First-principles data

alpha-Li2O, uniaxial strain ∥ [001]: +1.5%
functional: rigid-ion Morse (force field)
lowest optical phonon at the zone centre (negative if imaginary): 478.4 cm⁻¹

Sb2Se2Te in R-3m
functional: rVV10
volume: 30.0 Å³/atom
experiment: Sb2Se2Te (R3m): volume = 28.79 Å³/atom (diffraction)

SnS2 in Fd-3m
functional: TASK
calculated smallest direct gap: 2.116 eV
experiment: SnS2 (CdI2 type, P-3m1): smallest direct gap = 2.88 eV (single crystal, forbidden direct transitions, optical absorption)

MoNi5 in Cmmm
functional: HSEsol
volume: 10.8 Å³/atom

BaNa2Y in P4/mmm
functional: r2SCAN meta-GGA
remark: doubtful
mean Fermi velocity: 2.299 10⁵ m/s

InGa2NAs2 in Imm2
functional: HSE06 hybrid DFT
formation energy: -0.14 eV/atom

Ag2In2TeSe3 in C2
functional: HSE06 hybrid DFT
formation energy: -0.51 eV/atom

Sc2GaAl3 in R-3m
functional: r2SCAN meta-GGA
density of states within about 0.2 eV of the Fermi level: 0.522 states/eV per atom

EuC2 in I4/mmm, +1% (001) biaxial strain
functional: r2SCAN meta-GGA
remark: without LO-TO splitting
highest zone-center phonon: 1806 cm-1
experiment: unstrained EuC2 (C2/c): highest zone-centre phonon = 1837 cm⁻¹ (powder, Raman)

Cu3AgGe2S4Te2 in P1
functional: MACE-MPA-0 (machine-learned potential)
shear modulus (Hill average): 18.39 GPa
Young's modulus (Hill average): 49.10 GPa
highest zone-centre vibration of the computed cell: 314.8 cm⁻¹
energy of mixing from Ag2GeS2Te and Cu2GeS2Te in the Imm2 structure: 3.408 meV/atom
Poisson's ratio (Hill average): 0.335
longitudinal speed of sound in a polycrystal: 3.822 km/s

Sc3MoSn2N2 in P3m1
functional: MS2
density of states within about 0.2 eV of the Fermi level: 0.354 states/eV per atom

PtPdCd in C2/m
functional: PET-OMat-S (machine-learned potential)
shear modulus (Hill average): 43.68 GPa
Young's modulus (Hill average): 119.2 GPa
Poisson's ratio (Hill average): 0.364
longitudinal speed of sound in a polycrystal: 3.872 km/s
transverse speed of sound in a polycrystal: 1.791 km/s
elastic Debye temperature: 234.4 K

RhNiSb in P4/nmm
functional: r2SCAN meta-GGA
volume: 15.3 Å³/atom

Ga2Al4P3Bi3 in P-4m2
functional: PET-MAD-S 1.6+D3(BJ) (machine-learned potential)
formation energy: -0.19 eV/atom

In2AlBAs4 in Amm2, +1.5% (001) biaxial strain
functional: r²SCAN+rVV10
volume: 23.1 Å³/atom

TaMo2 in Cmmm
functional: HSE06 hybrid DFT
remark: doubtful: it includes the strain energy of another functional's geometry
formation energy: -0.17 eV/atom

Cu2ZnGeTe3S in Cm, uniaxial strain ∥ [010]: +1.2%
functional: PET-OMAD-S (machine-learned potential)
energy relative to the unstrained cell: 0.791 meV/atom
uniaxial stress, positive in tension: 0.843 GPa

Na2OsZnC6N6 in Fm-3m
functional: r2SCAN meta-GGA
onset of strong absorption (10 per μm): 4.905 eV
reflectance at 589 nm: 8.644 %
refractive index at 589 nm: 1.833
extinction coefficient at 589 nm: 0.000
refractive index at 193 nm: 1.205
extinction coefficient at 193 nm: 0.783

CdSbO2F in P2_1/m
functional: HLE17
electron effective mass: 1.19 m_e

rock-salt VC
functional: DFT (PBEsol)
density of states within about 0.4 eV of the Fermi level: 0.545 states/eV per atom
highest zone-centre vibration of the computed cell: 654.6 cm⁻¹

MgCuIn in F-43m
functional: HSE06 hybrid DFT
elastic constant C44: 21.31 GPa
Poisson's ratio (Hill average): 0.322
longitudinal speed of sound in a polycrystal: 4.033 km/s
transverse speed of sound in a polycrystal: 2.066 km/s
elastic Debye temperature: 252.1 K

PtCd2In in P4/mmm
functional: HSE06 hybrid DFT
calculated band gap: 0.00 eV

W2MoPt in P4/mmm
functional: HSE06 hybrid DFT
formation energy: 0.02 eV/atom

LiAg3O2 in Amm2
functional: HSE06 hybrid DFT
hole mass (harmonic mean over directions): 0.460 m_e
highest zone-centre vibration of the computed cell: 588.8 cm⁻¹

Sr4As2N in I4/mmm
functional: r²SCAN+SOC
formation energy: -1.11 eV/atom

Ga2Se3 in I41md, +1.2% biaxial strain in the (001) plane
functional: DFT (PBEsol)
lowest optical phonon at the zone centre (negative if imaginary): 41.32 cm⁻¹
mean electronic relative permittivity: 6.166
long-wavelength refractive index (mean over directions): 2.483
birefringence (extraordinary less ordinary index): -0.109
experiment: unstrained Ga2Se3 (F-43m): refractive index = 2.7 (Wemple-DiDomenico fit to the index from reflectance below the gap); unstrained Ga2Se3 (phase not stated): electronic permittivity = 8.9

SnPb3C2Ge2 in Pmm2, +1.6% (001) biaxial strain
functional: r2SCAN meta-GGA
remark: without LO-TO splitting
highest zone-center phonon: 445 cm-1

A15 V3Ir
functional: SevenNet-0 (machine-learned potential)
volume: 13.7 Å³/atom
experiment: volume = 13.70 Å³/atom (diffraction)

Hf4TiS6Se4 in P3m1
functional: rVV10
remark: doubtful: the gap is so narrow that the bands may be inverted
electron effective mass: 1.14 m_e

In2SiS in R-3m
functional: r²SCAN+SOC
formation energy: -0.10 eV/atom

NaAlI4 in I-4
functional: DFT (PBEsol)
remark: doubtful
hole mass (harmonic mean over directions): 2.265 m_e

Ge4SnC3 in P3m1
functional: OFR2
formation energy: 0.62 eV/atom